Computed values

monoclinic CoRh4PtNi2 (Cm)
functional: HSE06
computed VBM–CBM gap: 0.0 eV

monoclinic ScMoO4F (C2/m)
functional: GGA-PBEsol
heat of formation: -2.8 eV per atom

tetragonal Sr2ScO3Cl (P4/nmm), neutral copper interstitial, supercell size: 28 atoms
functional: DD-RSH-CAM
remark: doubtful: a hybrid seldom loses a moment, so this one has probably kept a false state from its start
total spin magnetic moment of the cell: 0.000 μB
maximum spin magnetic moment on a single atom: 0.000 μB

monoclinic Mn2Fe3(100) slab (C2/m), thickness t = 17.2 Å
functional: GGA-PBEsol
net spin moment: 1.8 μB/atom

orthorhombic Cu2V2O7 (Fdd2)
functional: GGA-PBEsol
remark: not the ground state
average volume per atom: 13 Å³/atom
experiment: volume 12.71 Å³/atom (diffraction)

trigonal Sr6PdNi (P-31c), neutral nickel-on-palladium antisite defect, 32-atom cell, μ_i = μ_i(pure element)
functional: optB88-vdW
remark: doubtful: it includes the strain energy of another functional's geometry
energy of formation: 1.7 eV

SC16 GaAs (Pa-3)
functional: r2SCAN50
computed maximum gap around the Fermi energy: 1.875 eV
computed energy separation between the highest filled and lowest empty states: 1.875 eV
experiment: GaAs (F-43m): band gap 1.43 eV (bulk)

tetragonal Zn2TiO4 (P4322), silver dopant on a zinc site (6-fold site), 1 out of 8
functional: MACE-MPA-0 (machine-learned potential)
energy of substitution: 3.2 eV

ThCr2Si2-type TbFe2Ge2(100) slab (I4/mmm), thickness t = 7.9 Å
functional: GGA-PBEsol
E_vac − E_F: 4.2 eV

Rb2CdF2Cl2, (100)-oriented film, ~9 Å thick, indexed on the ordered crystal's axes, outermost Cd replaced by Hg
functional: HSE12s
computed VBM–CBM gap: 4.5 eV

orthorhombic NbWMo4(100) slab (Cmm2), thickness t = 4.7 Å
functional: r2SCAN+SOC
E_vac − E_F: 3.9 eV

tetragonal Ta2Pd9Te (P4/mmm), neutral palladium-on-tantalum antisite defect, 24-atom cell, μ_i = μ_i(pure element)
functional: r²SCAN
energy of formation: 1.0 eV

TiPd2Sn (I4/mmm), (100) surface, 4.3 Å film
functional: HSE06
E_vac − E_F: 4.3 eV

Pd10CdNi (C2/m)
functional: SevenNet-0 (machine-learned potential)
Hill-averaged shear modulus G_H: 30.10 GPa
modulus of elasticity (Hill average): 84.91 GPa
ω_max(Γ) of the simulation cell: 181.8 1/cm
Pd5Ni–Pd5Cd mixing energy (C2/m endmembers as reference): 9.603 meV atom⁻¹
Poisson's ratio (Hill): 0.410
longitudinal wave velocity of the polycrystalline aggregate: 4.240 km/s

InGaSTe, sheet
functional: HSE06
unit-cell parameter a: 4.005 angstrom
height difference Δz between the highest and lowest atoms: 4.997 angstrom

tetragonal Mg4Au3Ga(110) slab (P4/mmm), thickness t = 9.3 Å
functional: LDA
E_vac − E_F: 4.2 eV